Computed values

[HSEsol] CdMg5S6 (space group P3m1, No. 156): computed band gap Eg = 3.32 eV
[hybrid DFT (HSE06)] SrPd5 (space group F-43m, No. 216): atomic volume = 18.1 Å^3/atom [observed: SrPd5 (P6/mmm): volume 18.66 Å³/atom (diffraction)]